First-principles data

[PET-OMat-S (machine-learned potential)] NiTa (space group Cmcm): shear modulus (Hill average) = 40.92 GPa, Young's modulus (Hill average) = 114.8 GPa, Poisson's ratio (Hill average) = 0.403, longitudinal speed of sound in a polycrystal = 4.285 km/s, transverse speed of sound in a polycrystal = 1.729 km/s, elastic Debye temperature = 238.9 K
[MACE-MPA-0 (machine-learned potential)] AgCuO4S (space group I-4): formation energy = -1.00 eV per atom
[DFT (PBEsol)] Zr2Zn (space group C2/m): density of states within about 0.4 eV of the Fermi level = 0.926 states/eV per atom, highest zone-centre vibration of the computed cell = 206.4 cm⁻¹
[PET-OMat-S (machine-learned potential)] In5N3Sb2 (space group R-3m), on the lattice of In5N3As2: lowest optical phonon at the zone centre (negative if imaginary) = 51.73 cm⁻¹
[DFT-LDA] CdGeN2 (space group R3m): density of states within about 0.2 eV of the Fermi level = 0.136 states/eV per atom
[hybrid DFT (HSE06)] AsGa4In2NP4 (space group P1), (100) in-plane biaxial strain of -0.5% (remark: without LO-TO splitting): highest zone-center phonon = 556 cm⁻¹
[DFT (PBEsol)] AgAlS3Zn (space group Cm): hole mass (harmonic mean over directions) = 1.154 m_e, shear modulus (Hill average) = 25.63 GPa, Young's modulus (Hill average) = 69.03 GPa, Poisson's ratio (Hill average) = 0.346, longitudinal speed of sound in a polycrystal = 5.186 km/s
[DFT (PBEsol)] GeInPt5 (space group P4/mmm): phonon-limited resistivity at 300 K = 17.7 μΩ cm
[DFT (PBEsol)] F6GaNb (space group R-3): static dielectric constant = 12.5
[MACE-MPA-0 (machine-learned potential)] BaGe2NiSn (space group I4mm) (remark: without LO-TO splitting): highest zone-center phonon = 184 cm⁻¹
[DFT (PBEsol)] Au4InLa (space group F-43m): formation energy = -0.50 eV per atom
[DFT (PBEsol)] K2PtSe2 (space group Cmc21): volume = 27.3 Å³ per atom
[SevenNet-0 (machine-learned potential)] AuCuZr (space group I4mm): volume = 17.3 Å³ per atom
[DFT (r2SCAN)] columbite MgNb2O6: lowest optical phonon at the zone centre (negative if imaginary) = 75.20 cm⁻¹, mean electronic relative permittivity = 4.557, long-wavelength refractive index (mean over directions) = 2.135
[DFT-LDA] NbO4Y (space group Cmmm): hole mass (harmonic mean over directions) = 2.156 m_e
[DFT (r2SCAN)] 3R beta-CCuNS (space group R3m), -1% strain applied along the [11-20] axis: lowest optical phonon at the zone centre (negative if imaginary) = 119.9 cm⁻¹, mean electronic relative permittivity = 4.612, long-wavelength refractive index (mean over directions) = 2.148
[DFT (PBEsol)] ordered In0.8Ga0.2As0.4Sb0.6 (space group R3m): lowest optical phonon at the zone centre (negative if imaginary) = 25.81 cm⁻¹
[DFT (PBEsol)] AlRh3Sr2 (space group R-3m): bulk modulus = 104 GPa
[PET-OMat-S (machine-learned potential)] CaNi2P2 (space group I4/mmm) (remark: without LO-TO splitting): highest zone-center phonon = 346 cm⁻¹
[r2SCAN+SOC] ordered Cs1.5Rb0.5AuP (space group Pm), (001) in-plane biaxial strain of -3%: volume = 33.6 Å³ per atom
[hybrid DFT (HSE06)] Pb3SnS4 (space group Amm2), -0.8% biaxial strain in the (001) plane: theoretical smallest direct gap = 1.372 eV
[DFT (PBEsol)] ZrTaFe2 (space group P4/mmm): volume = 14.6 Å³ per atom
[hybrid DFT (HSE06)] Z-phase CrNTa, (100) in-plane biaxial strain of -0.5%: volume = 10.8 Å³ per atom
[TPSS] MgP4 (space group P21/c): volume = 19.7 Å³ per atom; vs lab value: volume = 19.46 Å³/atom (diffraction)
[B3PW91] ordered Ga0.75Al0.25P0.25As0.75 (space group R3m): theoretical band gap = 2.10 eV
[DFT (PBEsol)] BeCuSb (space group R-3m): volume = 16.1 Å³ per atom
[DFT (r2SCAN)] SnZr2 (space group Cmmm): density of states within about 0.2 eV of the Fermi level = 0.695 states/eV per atom
[SG4] GeSc2Si2 (space group P4/mbm) (remark: doubtful): density of states within about 0.2 eV of the Fermi level = 0.423 states/eV per atom
[DFT (PBEsol)] AlLa2Pt (space group Amm2): lowest optical phonon at the zone centre (negative if imaginary) = 45.58 cm⁻¹
[DFT (PBEsol)] CaO2 (space group C2/c): highest zone-centre vibration of the computed cell = 887.4 cm⁻¹
[r2SCANh] CdGa2Se2Te2 (space group C2), using the MgGa2Se2Te2 cell parameters: theoretical smallest direct gap = 2.079 eV
[hybrid DFT (HSE06)] ordered MgSiP1.5Sb0.5 (space group C2): theoretical band gap = 1.62 eV